Compound; Symmetry; System; measured; Functional; Result
hexagonal Rh3Fe; P-6m2; double counting: fixed, kelvin: 600; -; r²SCAN+DMFT at 600 K with a fixed double counting; magnetic ions' share of the states at the poorer edge of the gap by DMFT, taken as 0 if there is no gap or a wide band sets it 0.00 %
monoclinic TlBa2Li2; C2/c; -; -; HSE06; calculated band gap 0.00 eV
tetragonal ordered Rb0.5Na0.5OH; I4/mcm; -; -; HSE06; calculated band gap 5.44 eV
orthorhombic FeMo6Ta5; Immm; -; -; r2SCAN; "shear modulus 90 GPa; Young's modulus 239 GPa"
tetragonal AlZn2AgTe4; I-42m; -; -; HSE06; calculated band gap 2.01 eV
LaNiIn4; Cmcm; -; volume 22.78 Å³/atom (diffraction); r2SCAN; volume 23.0 Å³ per atom
AlSiCN; P3m1; (11-20) surface; -; r²SCAN+rVV10; ionization potential 5.40 eV
hexagonal Sc2GeN; P63/mmc; -; -; r²SCAN+rVV10; "density 4.81 g/cm³; energy above competing phases 101 meV/atom; cohesive energy 5.81 eV/atom; states at Fermi level 0.26 per eV per atom"
orthorhombic CuPt2Zr; Pmmn; -; -; r2SCAN; bulk modulus 202 GPa
wurtzite CdTe; P63mc; -; "density 5.9 g/cm³ (wurtzite, 300 K); CdTe (P63mc): band gap 1.47 eV (film, UV-Vis absorption)"; HSE06+D3; "calculated least direct gap 1.72 eV; calculated band gap with spin-orbit coupling 1.42 eV; density 5.95 g/cm³; energy above competing phases 5 meV/atom"
wurtzite GaN; P63mc; -; shear modulus 118 GPa, Young's modulus 295 GPa (nanoindentation); r2SCAN; "shear modulus 114 GPa; Young's modulus 287 GPa"
tetragonal Mn2CaF6; P42/mnm; -; -; derived from the RPA on the spins' coupling (on r²SCAN+U's orbitals); lead of the best antiparallel order over parallel spins by the RPA 9.9 meV per magnetic atom
β-Ga2Se3; Cc; -; Ga2Se3 (phase not stated): cohesive energy 3.37 eV per atom (heats of formation); r²SCAN+rVV10; "density 5.08 g/cm³; energy above competing phases -24 meV/atom; cohesive energy 3.53 eV/atom"
Ta5Ga3; I4/mcm; -; -; r2SCAN; "density 13.90 g/cm³; energy above competing phases 18 meV/atom; cohesive energy 6.36 eV/atom; states at Fermi level 0.52 per eV per atom"
Sr2NiRh2; Cmce; -; -; PBEsol; bulk modulus 76 GPa
hexagonal AlCo5; P-62m; -; -; r2SCAN; "density 8.03 g/cm³; energy above competing phases 104 meV/atom; cohesive energy 4.61 eV/atom; states at Fermi level 0.53 per eV per atom"